Task: estimate the MS2 result for C14 YOs2.
Answer: average volume per atom 17.6 A^3/atom

Task: estimate the an optimally tuned hybrid with spin-orbit coupling result for SrCrO4 (P21/c) (on the r2SCAN structure).
Answer: calculated smallest valence-to-conduction band separation at the same k-point 5.12 eV

Task: estimate the r2SCAN result for rhombohedral titanium trifluoride.
Answer: formation energy per atom -3.63 eV/atom
In the lab, it shows a formation enthalpy of -1435.5 kJ/mol (298.15 K).

Q: What does AM05 give for Ba4B11O20F (#36)?
A: The unit-cell parameter a is 18.949 angstrom, the b lattice parameter is 10.777 angstrom and the lattice parameter c is 8.675 angstrom.
Experimentally, it has a = 18.811, b = 10.715, c = 8.603 Å (296 K, diffraction, on the paper's own axes).

Task: estimate the r2SCANh result for diaspore (AlO(OH)) (Pnma).
Answer: calculated bandgap 7.56 eV

Task: estimate the r2SCAN+D3 result for A15 Nb3Au.
Answer: spin moment at the Nb site 0.11 μB

Task: estimate the r2SCAN+D3 result for beryllonite (sodium beryllium phosphate) (#14).
Answer: ε(0) 6.2

Q: What does PET-OMat (a learned potential that was trained on PBE), at its own relaxed structure and not DFT's give for tetragonal WSi2 (I4/mmm)?
A: The formation energy per atom is -0.33 eV/atom.
Experimentally, it has a formation enthalpy of -92 kJ/mol (MoSi2-type, C11b, 298 K).